Calculated properties

When a neutral Ge vacancy in Pd5InGe (space group P4/mmm) (28-atom cell, from the pure elements) is calculated with PET-MAD-S 1.6 (machine-learned potential), the formation energy E_f is 3.42 eV.

As measured, ZnO2 (Pa-3) has a band gap of 4.6 eV (nanostructure, optical absorption). We ran vdW-DF3-opt1 on W_{Zn} in zinc peroxide (ZnO2) (space group Pa-3) (substitution level 1/8) and found that its calculated widest gap in the density of states around EF is 1.210 eV and its calculated HOMO-LUMO energy gap ΔEHL is 1.210 eV.